| Compound | Space group | System | lab value | Method | Remark | Computed band gap [eV] |
|---|---|---|---|---|---|---|
| Y-Au-Zn compound YAu2Zn5 | Immm | +1.5% biaxial strain in the (001) plane, other dimensions held | - | r2SCAN meta-GGA | - | 0.00 |
| NbRuCoTi | F-43m | - | - | r2SCAN meta-GGA | not the ground state | 0.00 |
| Na2SeS | P63mc | +1.6% biaxial strain in the (10-10) plane | - | DSH | - | 2.47 |
| wurtzite HgS | - | - | HgS (phase not stated): band gap 2.0 eV (pigment vermilion) | HSE06 hybrid DFT | - | 0.45 |
| InGa3Sb3As7 | R3m | on the lattice of InGa3Al3As7 | - | HSE06 hybrid DFT | - | 0.00 |
| titanium telluride (TiTe2) | P6_3/mmc | - | TiTe2 (P-3m1): band gap 0 eV (metallic, no gap) | v2-sregTM | - | 0.00 |
| Pt-Ag-Cu compound Pt3Ag2Cu2 | C2/m | on the lattice of Co3Ag2Cu2 | - | HSE12s | doubtful: it relaxed to a cell whose proportions differ from the given one's by over 8% | 0.00 |
| CaMnPH | P6_3mc | - | - | PBEsol+DMFT | not the ground state | 0.00 |
| LaZn4Ga2 | Cmmm | at 10 GPa | - | r2SCAN meta-GGA | - | 0.00 |
| Bi2CN2O2 | P-3m1 | +2.4% biaxial strain in the (10-10) plane | - | DD-PBE0 | - | 2.85 |
| scandium iron gallium carbide (Sc2FeGaC) | P4/mmm | - | - | HSE06 hybrid DFT | - | 0.00 |
| Ti4CN3 | Cmmm | - | - | AM05 | - | 0.00 |
| CaZnOTe | P63mc | on the lattice of SrZnOTe | - | DD-r²SCANH | - | 2.95 |
| molybdenum phosphide (MoP2) | Cmc2_1 | at 6 GPa | MoP2 (orthorhombic Cmc21) at ambient pressure: band gap 0 eV (metallic, no gap) | r²SCAN+rVV10 | - | 0.00 |
| zirconium platinum sulfide (Zr3PtS8) | P-3m1 | - | - | HSE06+D3 | - | 1.40 |
| ordered In0.4Al0.6P | R3m | -2% biaxial strain in the (0001) plane | - | TPSS | - | 0.93 |